Computed values

Q: What does r2SCAN+rVV10 give for Ta2NbWSe8 (Pmm2) (+4.5% biaxial strain in the (010) plane)?
A: The volume is 23.6 A^3/atom.

Q: What does MACE-MPA-0 (machine-learned potential) give for Cu2In4LuY (Amm2, No. 38)?
A: The volume is 21.4 A^3/atom.

Q: What does r2SCAN+D3(BJ) give for AgAlSe2 (P-4m2) (-3% biaxial strain in the (001) plane)?
A: The volume is 23.6 A^3/atom.
In experiments on unstrained AgAlSe2 (I-42d), the volume is 23.83 Å³/atom (diffraction).

Q: What does SevenNet-l3i5 (machine-learned potential) give for Ba2AsVN4 (P4mm)?
A: The volume is 16.2 A^3/atom.

Q: What does MACE-MPA-0 (machine-learned potential) give for Cd7O3Te4 (R3m, No. 160)?
A: The volume is 27.2 A^3/atom.

Task: estimate the PBEsol result for AlGa5P4Sb2 (Pmm2, No. 25).
Answer: volume 22.7 A^3/atom

Q: What does HSE06 give for CuTe4Ti2 (C2/m, No. 12)?
A: The volume is 24.1 A^3/atom.

Q: What does PBEsol give for FeNa2RuS6 (R-3, No. 148)?
A: The volume is 17.0 A^3/atom.